First-principles data

| crystal | symmetry | case | method | remark | result | measured |
|---|---|---|---|---|---|---|
| orthorhombic tantalum tungsten molybdenum phosphide Ta2WMoP4 | No. 38 | neutral C interstitial defect (C_i), 24-atom supercell | r2SCAN+D3(BJ)-ATM | - | density of states within about 0.4 eV of the Fermi energy 0.303 states/eV per atom | - |
| molybdenum | - | (001) slab, thickness ≈ 11 Å | PBEsol | - | density of states within about 0.2 eV of the Fermi energy 0.954 states/eV per atom | - |
| trigonal WMoS3Se | No. 156 | Sb substituting for Mo (Sb_Mo), 1 out of 4 | PBE | doubtful | net μ_spin per cell 0.999 μ_B | - |
| orthorhombic Ta3NbC3Si | No. 71 | neutral Ta vacancy (V_Ta) (next to 5 C and 1 Si), 32-atom supercell | PBE | - | density of states within about 0.4 eV of the Fermi energy 0.384 states/eV per atom | - |
| orthorhombic scandium indium aluminum oxide ScInAl2O6 | No. 44 | - | PBE | - | E_form -2.65 eV atom⁻¹ | - |
| CrSi2-type tantalum digermanide | - | - | PBE | - | cell parameter a 5.005 Å; lattice parameter c 6.802 Å; mass density 11.01 g/cm^3; ⟨d_NN⟩ 2.683 Å; average distance from Ta to its 10 nearest neighbors 2.812 Å | a = 4.95, c = 6.74 Å (hexagonal), density = 11.392 g/cm³ (CrSi2 type, X-ray density) |
| orthorhombic calcium zirconate | No. 62 | - | PBE | - | volume 13.1 Å³/atom | volume = 12.87 Å³/atom (diffraction) |
| orthorhombic iridium platinum silicide IrPtSi2 | No. 31 | (100) facet, 3.5 Å slab | LDA | - | E_surf 1.76 J/m2 | - |
| tetragonal rubidium potassium technetium oxide RbKTc2O8 | No. 82 | - | PBEsol | - | Hill-averaged shear modulus G_H 10.16 GPa; polycrystalline Young's modulus (Hill) 26.21 GPa; highest zone-center phonon frequency of the computed cell 923.3 cm^-1; formation energy referenced to the I41/a phases of KTcO4 and RbTcO4 1.783 meV atom⁻¹; Poisson's ratio (Voigt–Reuss–Hill average) 0.291; longitudinal sound velocity v_l (polycrystalline) 3.129 km s⁻¹ | - |
| TiB | Pnma | (001) surface, 4.6 Å film | PBE | - | density of states within about 0.2 eV of the Fermi energy 1.020 states/eV per atom | - |
| triclinic Sn3Se4S2 | No. 2 | - | GW (G0W0 from PBE) | - | calculated E_gap 1.05 eV | - |
| In2AlPSb2 | Cm | (010) surface, 4.4 Å film | HSE06 | - | calculated E_g^dir 2.204 eV | - |
| monoclinic ordered Ge0.75Sn0.25 | No. 12 | (110) facet, 8.0 Å thick hydrogen-passivated film | PBEsol | - | excess energy per unit surface area vs. the bulk and free H2 molecules 0.403 J/m2 | - |
| monoclinic yttrium scandium aluminum nitride YSc2Al2N5 | No. 12 | neutral Sc vacancy (V_Sc), 30-atom supercell | PBE | - | largest local magnetic moment (spin contribution) 0.100 μ_B | - |
| tetragonal Pb2Sn2Te3Se | No. 139 | - | PET-OMat-S (machine-learned potential) | - | elastic-constant Debye temperature T_D 173.2 K | - |
| orthorhombic indium gallium aluminum arsenide InGaAlAs3 | No. 44 | (100) facet, 8.2 Å slab | PBEsol | - | ⟨d_NN⟩ 2.477 Å; separation of the film's two opposite outermost atomic planes 6.782 Å; minimum atomic pair distance r_min 2.424 Å | - |
| L10 NiPt | No. 123 | (110) facet, 5.7 Å slab | LDA | - | density of states within about 0.2 eV of the Fermi energy 1.904 states/eV per atom; spin polarization near E_F -30.21 %; largest local magnetic moment (spin contribution) 0.709 μ_B | - |
| lithium hydroxide | - | neutral Li vacancy (V_Li) in a sheet, 24-atom supercell | LDA | - | EA 5.30 eV | - |
| Pb4SSe2Te | - | freestanding sheet | r2SCAN | doubtful | valence band maximum below the vacuum level 4.68 eV | - |
| rhombohedral InAlAsSb | No. 160 | (11-20) facet, 8.7 Å slab | PW91 | - | calculated E_gap 0.98 eV | - |
| tetragonal nickel selenide | No. 129 | - | LDA | - | volume 16.1 Å³/atom | NiSe (P63/mmc): volume = 15.51 Å³/atom (diffraction) |
| orthorhombic HfTiGe2Si2 | No. 22 | - | r2SCAN | - | volume 15.9 Å³/atom | - |
| trigonal Cd2AsCl | No. 156 | (11-20) facet, 4.5 Å slab | PBE | - | valence band maximum below the vacuum level 5.50 eV | - |
| CsTlClI | P4mm | (110) surface, 10.2 Å film | LDA | - | valence band maximum below the vacuum level 5.11 eV | - |
| monoclinic SnSi2CGe2 | No. 8 | - | PBEsol+D3(BJ) | - | density of states within about 0.2 eV of the Fermi energy 0.172 states/eV per atom | - |
| cubic molybdenum silicide MoSi | No. 198 | (001) facet, 9.8 Å slab | PBEsol | - | WF 4.20 eV | - |
| A15 trivanadium silicide | No. 223 | As substituting for Si (As_Si), with 25% arsenic | WC | doubtful | density of states within about 0.4 eV of the Fermi energy 1.031 states/eV per atom | - |
| Sr2Br3I | P-6m2 | - | PBEsol+D3 | doubtful: it includes the strain energy of another functional's geometry | E_form -2.05 eV atom⁻¹ | - |
| orthorhombic CoCu3 intermetallic | No. 63 | - | r2SCAN | - | density of states within about 0.2 eV of the Fermi energy 0.635 states/eV per atom; spin polarization near E_F -54.90 %; largest local magnetic moment (spin contribution) 1.869 μ_B | - |
| hcp Co | P63/mmc | (0001) surface, 15.8 Å film | PBEsol | - | WF 5.12 eV | work function = 5.1 eV (hcp, (0001) face, 300 K, photoemission) |
| hexagonal sodium tin phosphide NaSnP | No. 186 | - | HSE06@PBE | - | calculated E_gap 1.11 eV | band gap = 0.95 eV (powder, diffuse reflectance) |
| orthorhombic magnesium silicon nitride | No. 33 | (010) facet, 16.2 Å slab | rev-vdW-DF2 | - | calculated E_gap 3.00 eV | bulk MgSiN2 (wurtzite-type superstructure, orthorhombic, Pna21): band gap = 5.6 eV (powder, X-ray absorption and emission spectroscopy) |